Simulation summary

Crystal, Symmetry, Case, experimental value, Functional, Cell volume per atom [Å3/atom]
Cu4TiS4, I-42m, -, -, PBE+rVV10L, 17.3
A-type Lu2O3, P-3m1, -, Lu2O3 (I213): volume 13.94 Å³/atom (diffraction), MACE-MPA-0 (machine-learned potential), 12.7
Co2PdPtNi2, P3m1, "(1,1) superlattice", -, PET-OMat-S (machine-learned potential), 12.7
HfWN2, P-6m2, -, -, DFT (PBEsol), 10.6
ordered InAs0.5Sb0.5, P-4m2, -, -, PET-MAD-S 1.6 (machine-learned potential), 31.6
wurtzite indium(III) antimonide, -, -, InSb (F-43m): volume 33.98 Å³/atom (diffraction), SevenNet-0 (machine-learned potential), 36.6
α-gallium(III) nitride, -, -, volume 11.52 Å³/atom (diffraction), DFT (PBE), 11.8
ordered Mo0.5W0.5Re3, P-6m2, "(1,1) superlattice", -, DFT (PBEsol), 14.8